Task: estimate the RPBE result for 4H-silicon carbide.
Answer: volume 10.7 Å³/atom
When SiC (24-layer polytype, R3m) is measured, the volume is 10.37 Å³/atom (diffraction).

Q: What does HSE06 hybrid DFT give for gallium aluminum arsenide (GaAl3As4) in Pmm2?
A: The calculated band gap is 2.12 eV.
In the lab, Ga0.25Al0.75As (alloy, F-43m) shows a band gap of 2.0 eV (300 K, indirect, Schottky barrier photoresponse).

Q: What does MACE-MPA-0 (machine-learned potential) give for tetragonal hafnium oxide (ε_biax = -2% in the (001) plane)?
A: The volume is 10.9 Å³/atom.
Experimentally, unstrained HfO2 (P21/c) has a volume of 11.53 Å³/atom (diffraction).

Task: estimate the DFT-LDA result for a sheet of FePTe3 (+1% uniaxial strain in its plane, at right angles to a shortest lattice vector) (remark: doubtful).
Answer: work function 4.93 eV

Q: What does PBE+rVV10L give for scandium aluminum gallium nitride (ScAlGa2N4) in R3m?
A: The hole mass (harmonic mean over directions) is 0.684 m_e.

Task: estimate the SCAN result for hafnium titanium nitride (Hf5TiN6) in P4/mmm.
Answer: calculated band gap 0.00 eV

Task: estimate the r2SCAN meta-GGA result for potassium iron palladium oxide (K2Fe3PdO6) in R-3m.
Answer: net moment 0.34 μB/atom

Q: What does rev-vdW-DF2 give for SnGe3Se4 in Pm (-3.6% uniaxial strain along [010])?
A: The volume is 24.4 Å³/atom.